Simulation summary

With r2SCAN, we obtain for YZr3N4 (space group Cmmm) a formation enthalpy of -1.94 eV atom⁻¹.
Experiment gives InBO3 (R-3c) a bulk modulus of 158 GPa (synchrotron powder XRD in a diamond anvil cell at room temperature). With r2SCAN+rVV10, we obtain for calcite-type InBO3 a bulk modulus B of 179 GPa.
Calculations on Bi2Te3-type In2Te3 with rev-vdW-DF2 yield a net magnetic moment μ of 0.00 μB/atom.
With r2SCAN, we obtain for monoclinic Sc2Cr2TiO8 (space group No. 12) a maximum magnetic moment on an individual atom of 2.28 μ_B, a μ_0M_s of 0.00 T and an energy of the lowest non-ferromagnetic order relative to the ferromagnetic state of -45.3 meV per magnetic atom.